First-principles data

We ran PBE+D3(BJ) on ordered Mg$_{0.5}$Zn$_{0.5}$H$_2$O$_2$ in P2/m ((100) biaxial strain, ε = +1.2%) (remark: doubtful) and found that its distance from H to its farthest first-shell neighbor is 0.974 angstrom.

When SrMn$_2$As$_2$ in P-3m1 is calculated with PBEsol (remark: not the ground state), the density of states within about 0.2 eV of the Fermi energy is 0.726 states/eV per atom and the maximum site-projected spin moment is 2.287 μ_B. Experimentally, SrMn2As2 (trigonal CaAl2Si2-type, P-3m1) has an ordered moment of 3.6 μB (for Mn, neutron diffraction).

When Ca$_5$OTe$_4$ in I4/mmm is calculated with PBEsol, the direction-averaged hole mass m$_h$ (harmonic mean) is 0.323 mₑ.

When TaCoNi$_2$Al$_2$ in Amm2 is calculated with MACE-MPA-0 (machine-learned potential) (remark: doubtful: it relaxed to a cell whose proportions differ from the given one's by over 8%; without LO-TO splitting), the highest phonon wavenumber at q = 0 (without LO–TO splitting) is 312 cm-1.

When Pb$_3$STe$_2$ in P-3m1 is calculated with PBE, the elastic stiffness coefficient c$_{33}$ is 62.21 GPa, the elastic stiffness coefficient c$_{44}$ is 38.46 GPa, the Poisson's ratio (Voigt–Reuss–Hill average) is 0.255, the longitudinal acoustic velocity (polycrystalline average) is 3.123 km s⁻¹, the transverse wave speed c$_T$ in a polycrystalline solid is 1.791 km s⁻¹ and the θ$_D$^el is 185.8 K.

When HfTi$_2$W$_3$N$_6$ in P3m1 is calculated with PET-OMat-S (machine-learned potential) (remark: without LO-TO splitting), the highest phonon wavenumber at q = 0 (without LO–TO splitting) is 570 cm-1.

We ran PBE on rock-salt rubidium chloride and found that its average volume per atom is 37.8 Å³/atom. When RbCl (Fm-3m) is measured, the volume is 35.63 Å³/atom (diffraction).

When cesium hexachloroplatinate in Fm-3m (+0.75% uniaxial strain along [001]) is calculated with PBE, the E(ε) − E(0) is 0.063 meV per atom and the σ (uniaxial, tension positive) is 0.083 GPa.

When ordered CsBaCl$_{1.5}$Br$_{1.5}$ in Pmm2 (with the lattice vectors of Cs$_2$Pb$_2$Cl$_3$Br$_3$) is calculated with MS2 (remark: doubtful), the direction-averaged hole mass m$_h$ (harmonic mean) is 1.165 mₑ.

We ran PBE on Cr$_4$TiVC$_4$ in C2/m (with the lattice vectors of Cr$_4$HfVC$_4$) and found that its calculated band gap is 0.00 eV.

We ran WC on RbCdF$_3$ (rubidium cadmium fluoride) in Pm-3m and found that its average volume per atom is 17.2 Å³/atom.

We ran RPBE on In$_2$AlN$_3$ in Cmc2$_1$ (uniaxial [010] strain of -3%, laterally clamped) and found that its E(ε) − E(0) is 9.351 meV per atom and its σ (uniaxial, tension positive) is -7.008 GPa.